Computed values

In the lab, TiO2 (P42/mnm) shows a volume of 10.41 Å³/atom (diffraction). With MACE-MPA-0 (machine-learned potential), we obtain for rutile TiO2 in P42/mnm an atomic volume of 10.7 Å3/atom.
Calculations on Al₂Ni₂Cu₃Ag in Pmm2 with SevenNet-l3i5 (machine-learned potential) yield an atomic volume of 12.8 Å3/atom.
With DFT-r2SCAN, we obtain for Ga4PAsBiSb in Cm (2 + 2 superlattice) an atomic volume of 25.8 Å3/atom.
Calculations on GaIn₃Se₂S₂ in P3m1 with PET-OMat-S+D3(BJ) (machine-learned potential) yield an atomic volume of 26.6 Å3/atom.
With GFN1-xTB (tight binding), we obtain for Ga₂AsP in P-4m2 (3/3 SL) an atomic volume of 23.2 Å3/atom.
Experiment gives BaTiO3 (Pm-3m) a volume of 13.14 Å³/atom (298 K, diffraction). Calculations on cubic BaTiO3 in Pm-3m with DFT-PBEsol yield an atomic volume of 12.6 Å3/atom.
With PET-OMAD-S (machine-learned potential), we obtain for Al₄P₃N in Amm2 an atomic volume of 17.5 Å3/atom.
With SevenNet-0 (machine-learned potential), we obtain for NbTaTiHfN₄ in P2 (2/2 SL) an atomic volume of 10.8 Å3/atom.
With MACE-MPA-0+D3(BJ) (machine-learned potential), we obtain for NaLiTa2O6 in R3 an atomic volume of 11.4 Å3/atom.
Calculations on PbZrBa₂O₆ in P4/mmm (1/1 SL) with MACE-MPA-0 (machine-learned potential) yield an atomic volume of 15.9 Å3/atom.
With revPBE+D3(BJ), we obtain for Ga₂PSb in Cm an atomic volume of 23.9 Å3/atom.
Experimentally, WSi2 (I4/mmm) has a volume of 13.48 Å³/atom (diffraction). Calculations on tetragonal WSi2 in I4/mmm with DFT-PBE yield an atomic volume of 13.6 Å3/atom.
With DFT-PBE, we obtain for RuNiSi2 in Pmn21 an atomic volume of 13.0 Å3/atom.
With SevenNet-l3i5 (machine-learned potential), we obtain for FeMnNi₂ in P-6m2 (4/4 SL) an atomic volume of 10.9 Å3/atom.
With DFT-PBE, we obtain for Zn₃Mg₃SSe₅ in Cm (1/1 SL) an atomic volume of 24.6 Å3/atom.
As measured, Ni3Nb (Pmmn) has a volume of 12.32 Å³/atom (diffraction). With PW91, we obtain for δ-Ni₃Nb an atomic volume of 12.4 Å3/atom.